Calculated properties

Sc2AsN [P4/mmm] by PBEsol → lowest zone-centre optic mode frequency (negative when imaginary) -211.9 cm⁻¹
LiAg3HfSe4 [No. 215] by SevenNet-l3i5+D3(BJ) (machine-learned potential) → formation energy from the elements -0.61 eV atom⁻¹
Ba2AuO2I [No. 166] by PBEsol+U → calculated Eg 2.47 eV
CdHgZn2S4 [No. 8] by SevenNet-0 (machine-learned potential) (remark: without LO-TO splitting) → highest optical phonon frequency at Γ 284 cm⁻¹
VW3 [I4/mmm] by BEEF-vdW → V/N 15.5 Å^3/atom
Ag2GaBSe4 [I-4] by PET-OMAD-S (machine-learned potential) → VRH shear modulus G 17.23 GPa, E_VRH 47.61 GPa, elastic stiffness coefficient c11 91.76 GPa, elastic stiffness coefficient c12 59.94 GPa, elastic stiffness coefficient c13 57.49 GPa, elastic stiffness coefficient c33 75.16 GPa
Ba2Y2AsP [No. 74], on the lattice of Ba2Sc2AsP by HSE03 → D(E) averaged from about 0.4 eV below to about 0.4 eV above EF 0.696 states/eV per atom
Ca4AsSeSCl [No. 119] by DSH → calculated Eg 2.82 eV
InGaBAlSb4 [No. 6] by HSE06 → formation energy from the elements 0.05 eV atom⁻¹
HgSiS [No. 31] by LDA → V/N 19.8 Å^3/atom
V2Fe [No. 164] by PET-OMat-S (machine-learned potential) → VRH shear modulus G 85.60 GPa, E_VRH 224.4 GPa, elastic stiffness coefficient c11 302.7 GPa, elastic stiffness coefficient c12 134.0 GPa, elastic stiffness coefficient c13 153.5 GPa, elastic stiffness coefficient c33 289.7 GPa
wurtzite zinc monoxide, +1% uniaxial strain along [1-100], other dimensions held by r2SCAN → ⟨dNN⟩ 1.977 Å, smallest first-neighbour distance of zinc 1.977 Å, longest Zn–neighbour distance in the first coordination sphere 1.985 Å
Mo4AlSnC2 [No. 187], on the lattice of Nb4AlSnC2 by optB88-vdW → calculated Eg 0.00 eV
SnCd4Se5 [No. 82] by r2SCAN → V/N 30.5 Å^3/atom
BaNiF6 (barium hexafluoronickelate(IV)) [No. 166], +2% uniaxial strain along [1-100], other dimensions held by SevenNet-0+D3(BJ) (machine-learned potential) → strain energy per atom 1.160 meV per atom, stress along the uniaxial loading direction (positive for tension) 1.315 GPa
M'-lutetium orthotantalate [No. 13] by EV93 → average high-frequency dielectric constant 4.511, polarization-averaged long-wavelength refractive index 2.124; vs lab value: electronic permittivity 4.18 (M'-type fergusonite, P2/a, ceramic, 300 K, infrared reflectivity fit)
HfPtSe3Te [No. 156], +0.75% biaxial strain in the (0001) plane by LDA+SOC → D(E) averaged from about 0.2 eV below to about 0.2 eV above EF 0.234 states/eV per atom
ZrNi2Si2 [No. 139], +2.4% biaxial strain in the (001) plane by r2SCAN → unit-cell edge length a 3.841 Å, c lattice constant 9.410 Å, mass per unit volume 6.336 g/cm³, ⟨dNN⟩ 2.397 Å, smallest first-neighbour distance of zirconium 2.955 Å, longest Zr–neighbour distance in the first coordination sphere 3.037 Å; vs lab value: unstrained ZrNi2Si2 (I4/mmm): a = 3.75, c = 9.68 Å (diffraction)
Rb2In2SiGe3O12 [No. 1], on the lattice of K2In2SiGe3O12 by PBEsol → lowest zone-centre optic mode frequency (negative when imaginary) 57.18 cm⁻¹, average high-frequency dielectric constant 3.542, polarization-averaged long-wavelength refractive index 1.882
La6N4SeS [C2/m] by HISS → V/N 20.9 Å^3/atom
FrK4Br5 [No. 71] by PET-MAD-S 1.6 (machine-learned potential) → formation energy from the elements -2.05 eV atom⁻¹
Sr3CaAu [Pm-3m] by vdW-DF-cx → D(E) averaged from about 0.2 eV below to about 0.2 eV above EF 0.524 states/eV per atom, VRH shear modulus G 11.59 GPa, E_VRH 30.41 GPa, elastic stiffness coefficient c11 53.26 GPa, elastic stiffness coefficient c12 13.85 GPa, elastic stiffness coefficient c44 8.00 GPa
LiNbOsSn [No. 216] by mBEEF → calculated Eg 0.50 eV
NaLaScNbO6 [R3] by r2SCAN → formation energy from the elements -3.26 eV atom⁻¹
Lu2N [No. 164], on the lattice of Y2N by PBEsol → electron-phonon resistivity at 300 K 45.0 μΩ cm
CdCu2ZnO4 [P-42m] by PBEsol → formation energy from the elements -0.79 eV atom⁻¹
Ga2AlBSb4 [No. 160] by TASK → D(E) averaged from about 0.2 eV below to about 0.2 eV above EF 0.025 states/eV per atom
MoCd4 [Im-3m], on the lattice of MoIn4 by r2SCAN → net magnetic moment μ 0.52 Bohr magnetons per atom
RhAl3 [No. 221] by PBEsol (remark: without LO-TO splitting) → highest optical phonon frequency at Γ 371 cm⁻¹
RhRu [No. 221] by PBEsol → formation energy from the elements 0.56 eV atom⁻¹
Li2RaSiSe4 [I-42m] by PBEsol → lowest zone-centre optic mode frequency (negative when imaginary) 54.08 cm⁻¹, average high-frequency dielectric constant 5.468, polarization-averaged long-wavelength refractive index 2.338, extraordinary minus ordinary refractive index 0.008
Ti2Nb2N3 [No. 139] by PBEsol+DMFT → largest paramagnetic-state d-shell local moment at long times 0.077 μ_B, highest instantaneous on-site magnetic moment of the d electrons 1.650 μ_B, quasiparticle mass enhancement 1/Z 1.138